Simulation summary

With HSE06@PBE, we obtain for a (100) film of Ga2O3 (about 12 Å thick, with In for the outermost Ga) a computed min. direct gap of 3.869 eV.

With rev-vdW-DF2, we obtain for a nanosheet of hexagonal BN [P-6m2, hexagonal] (layer count 4) a computed min. direct gap of 4.408 eV. Experiment gives BN (hexagonal (h-BN), P63/mmc) a smallest direct gap of 6.4 eV (film, 300 K, photocurrent spectroscopy).

Calculations on 2H delafossite CuInO₂ with GGA-PBE yield a computed min. direct gap of 0.856 eV.

Calculations on the (10-10) surface plane of trigonal Al₅GaN₆ [P31m, trigonal] (4.7 Å thick film) with HSE06 hybrid DFT yield a computed min. direct gap of 3.126 eV.

With GGA-PBEsol, we obtain for the (110) surface plane of fluorite-type SrCl₂ [Fm-3m, cubic] (22.0 Å thick film) a computed min. direct gap of 4.682 eV. Experimentally, bulk SrCl2 (Fm-3m) has a band gap of 7.5 eV.

Calculations on a nanosheet of rhombohedral Sb₂SeTe₂ [R3m, rhombohedral] (thickness 1 layer) with r2SCAN+D3(BJ) yield a computed min. direct gap of 0.971 eV. As measured, bulk Sb2SeTe2 (alloy, R-3m) has a band gap of 0.38 eV (4.2 K, infrared transmission).

Calculations on the (001) surface plane of alpha-CsReO₄ [I4₁/amd, tetragonal] (7.3 Å thick film) with DFT-LDA yield a computed min. direct gap of 4.292 eV.

Calculations on orthorhombic LiAlBr₄ [Cmmm, orthorhombic] with HSE06@PBE yield a computed min. direct gap of 3.667 eV.

Calculations on the (10-10) surface plane of 4H-SiC [P6₃mc, hexagonal] (10.7 Å film with H-terminated surfaces) with HSE03 yield a computed min. direct gap of 3.328 eV. As measured, bulk SiC (cubic, F-43m) has a smallest direct gap of 6.0 eV (300 K).

With GGA-PBE, we obtain for the (0001) surface plane of beta-Si₃N₄ [P6₃/m, hexagonal] (4.4 Å thick film) a computed min. direct gap of 1.407 eV. Experimentally, bulk Si3N4 (c (cubic), Fd-3m) has a band gap of 4.8 eV.

Calculations on the (11-20) surface plane of alpha-Mg₃Bi₂ (4.7 Å thick film) with revPBE+D3(BJ) yield a computed min. direct gap of 1.127 eV.

Calculations on trigonal Mg₂CdO₃ [P-3m1, trigonal] with HSE06@PBE yield a computed min. direct gap of 3.559 eV.